DFT results

B3LYP+SOC gives Pb5S2Se2Te [R3m] a calculated smallest valence-to-conduction band gap at the same k-point of 0.489 eV.

LDA predicts that Mn2B2Si [Cmmm] has a V/N of 8.1 A^3/atom.

HSE12 predicts that Zr6AgIn [Pm-3] has a calculated energy gap of 0.00 eV.

GW (G₀W₀@r2SCAN) predicts that Cd2HgZnS4 [R3m] (+3% uniaxial strain along [1-100]) has a calculated energy gap of 1.40 eV.

r²SCAN predicts that Fe6PbSi [P4/mmm] (remark: doubtful: it relaxed to a cell whose proportions differ from the given one's by over 8%) has a C13 of 119.9 GPa, a C33 of 170.6 GPa, a C44 of 88.94 GPa, a highest spin magnetic moment among all atomic sites of 2.762 Bohr magnetons, a Voigt-Reuss-Hill Poisson ratio ν_VRH of 0.388 and a v_L (polycrystal) of 4.630 km/s.

r²SCAN gives InKCl4 [I-4] an electron band mass of 0.66 mₑ.

r²SCAN gives TiCu4Te4 [I-42m] (remark: without LO-TO splitting) a highest phonon wavenumber at q = 0 (without LO–TO splitting) of 281 cm^-1.

r²SCAN predicts that Ga2CuNiCo [P3m1] has a lowest ω_opt(Γ) (< 0 if imaginary) of 99.74 cm^-1.

GGA-PBEsol predicts that AlGa3PAs3 [R3m] (biaxial ε_∥ = +2.4%, (11-20) plane) has a calculated smallest valence-to-conduction band gap at the same k-point of 0.489 eV.

r²SCAN gives Nb2ZrC2 [Immm] a ρ(300 K) of 17.6 micro-ohm cm.

r²SCAN gives VTa5 [P4/mmm] (under uniaxial strain of -3% in the [110] direction) a lowest ω_opt(Γ) (< 0 if imaginary) of 51.81 cm^-1.

MACE-MPA-0 (machine-learned potential) gives NiAgRu2 [P4mm] a V/N of 14.1 A^3/atom.

LDA predicts that CuPt6Mg [Fm-3m] has a V/N of 14.3 A^3/atom.

HSE gives HfTiAl2 [P4/mmm] (+3% shear strain between [001] and [110]) (remark: without LO-TO splitting) a highest phonon wavenumber at q = 0 (without LO–TO splitting) of 319 cm^-1.

PET-OMat-S (machine-learned potential) predicts that TlNaS [P3m1] has a heat of formation of -0.67 eV/atom.

GGA-PBEsol gives Ru2MoW [Pmmm] an average DOS within approximately ±0.2 eV of the Fermi level of 1.033 states/eV per atom, an avg. Fermi velocity v_F of 4.886 10⁵ m/s, an isotropic shear modulus μ (Hill approximation) of 135.7 GPa, an E_VRH of 356.4 GPa, a Voigt-Reuss-Hill Poisson ratio ν_VRH of 0.313 and a v_L (polycrystal) of 6.007 km/s.

GGA-PBEsol predicts that CuTi3 [Fm-3m] has a lowest ω_opt(Γ) (< 0 if imaginary) of 179.8 cm^-1.

PET-OMAD-S+D3(BJ) (machine-learned potential) gives TiHf2S5Se [Cm] (under uniaxial strain of +1.5% in the [100] direction) (remark: without LO-TO splitting) a highest phonon wavenumber at q = 0 (without LO–TO splitting) of 340 cm^-1.

r²SCAN predicts that NbScSrBaO6 [Cm] (biaxial ε_∥ = +0.5%, (001) plane) has a calculated energy gap of 3.34 eV.

r2SCAN+rVV10 gives Ta2Mo2S7Se [P3m1] a crystallographic density D_x of 6.261 g/cm^3, an average distance from each atom to its closest neighbor of 2.453 angstrom, a length of lattice vector a of 3.319 angstrom, a c-axis lattice parameter of 23.83 angstrom and a Mo-site bond length averaged over the 6 nearest neighbours of 2.433 angstrom.

HSE predicts that ZnVCaF6 [P312] has a net magnetic moment μ of 0.33 μB/atom.

r²SCAN predicts that PbCd5S4Se2 [P3m1] has a V/N of 28.0 A^3/atom.

HSE predicts that Ti2Na2RbCsO6 [Amm2] has a calculated smallest valence-to-conduction band gap at the same k-point of 5.242 eV.

GGA-PBEsol gives Ga4As3Sb [P-4m2] (remark: without LO-TO splitting) a highest phonon wavenumber at q = 0 (without LO–TO splitting) of 259 cm^-1.

GGA-PBEsol predicts that calcium difluoride [Fm-3m] (remark: without LO-TO splitting) has a highest phonon wavenumber at q = 0 (without LO–TO splitting) of 319 cm^-1. When it is measured, the highest zone-centre phonon is 320 cm⁻¹ (fluorite, Raman spectroscopy).

r²SCAN gives zinc-blende GaN [F-43m] an average lattice thermal conductivity at 300 K of 216.1 W m⁻¹ K⁻¹ and an orientation-averaged phonon thermal conductivity at 300 K for isotopically pure material of 308.7 W m⁻¹ K⁻¹. Experiment gives GaN (phase not stated) a thermal conductivity of 2.3 W/(cm K), or 230 W/(m K) (single crystal, 298 K, freestanding, 200 um thick, steady-state four-probe).

HSEsol gives SnP3 [Pmm2] (on the lattice of SnAs3) a calculated energy gap of 0.00 eV.

r²SCAN predicts that In2AuPd [P-3m1] (biaxial ε_∥ = +1.5%, (0001) plane) (remark: without LO-TO splitting) has a highest phonon wavenumber at q = 0 (without LO–TO splitting) of 197 cm^-1.

r²SCAN predicts that L10 CdPt has a ρ(300 K) of 3.7 micro-ohm cm.

GGA-PBEsol predicts that MoCs2F5 [P4/mmm] (biaxial ε_∥ = +0.75%, (001) plane) (remark: not the ground state) has a V/N of 22.7 A^3/atom.

GGA-PBEsol gives CuIrLaCa [Amm2] a heat of formation of -0.36 eV/atom.

GGA-PBEsol predicts that LiZnH3 [R-3c] (remark: doubtful: two programs disagree under PBEsol) has an ε_s of 24.7.